First-principles data

C10H8I2N2Pt in C2/c, at 2 GPa by rVV10 -> atomic volume 11.6 Å3/atom; vs observed: C10H8I2N2Pt (C2/c) at ambient pressure: volume 13.24 Å³/atom (295 K, diffraction)
Co2MoNi3 in P-6m2 by PBEsol -> formation energy from the elements 0.12 eV atom⁻¹
O6Ta2V in P42/mnm, +3% equibiaxial strain in (001), other strain components zero by r2SCANh (remark: not the ground state) -> photon energy at which the absorption coefficient reaches 10 μm⁻¹ 1.910 eV, spectral reflectance at 589 nm 22.92 %, index of refraction at 589 nm 2.655, imaginary refractive index (589 nm) 0.647, index of refraction at 193 nm 2.338, imaginary refractive index (193 nm) 1.227
FeZn6 in Fm-3m, +1% (111) biaxial strain by PBEsol+DMFT -> largest screened d-shell local moment in the paramagnetic phase 0.494 Bohr magnetons, largest instantaneous d-shell moment m_inst 1.738 Bohr magnetons, m*/m_band 1.411
ordered Cd0.4Hg0.4Zn0.2Se in I-4m2, [001] axis strained uniaxially by -1% by HSE06 -> computed energy band gap 0.80 eV
Cu2In2MgS5 in P1, P1-ordered by PET-OMat-S (machine-learned potential) -> compression modulus 60 GPa
Hf2Te in C2/m, +3% biaxial strain in the (001) plane, other dimensions held by PET-OMat-S (machine-learned potential) -> E_strain 23.77 meV atom⁻¹, avg. in-plane stress (+ = tension) 4.786 GPa
C18H12Br4 in P-1, +2.4% (001) biaxial strain by rVV10 -> atomic volume 13.0 Å3/atom
W2S3Se in Cm, +2.4% biaxial strain in the (100) plane by r2SCAN+D3(BJ) (remark: doubtful) -> average electron effective mass 0.42 m0
Cd3Mg3S2Te4 in P3m1 by PET-OMat-S (machine-learned potential) -> atomic volume 31.6 Å3/atom
HfS3TeV in P3m1, -3% (0001) biaxial strain by r2SCAN+rVV10 -> net magnetic moment μ 0.23 Bohr magnetons per atom
Ag2RbTe2Tl in P-3m1, fixed RbKAg2Te2 cell by r2SCAN -> computed energy band gap 0.71 eV
ordered Sn0.6Si0.4 in R-3m, at 1 GPa by r2SCAN -> volume strain εV -1.674 %
K2PdS2 in Cmc21 by HSE06 -> computed lowest direct band-gap energy E_dir 2.804 eV
Au6GaZn in Pmmm by PBEsol -> computed energy band gap 0.00 eV
CuLuS2SeSr in Cmcm by AK13 -> orientationally averaged effective hole mass (harmonic average) 0.936 m0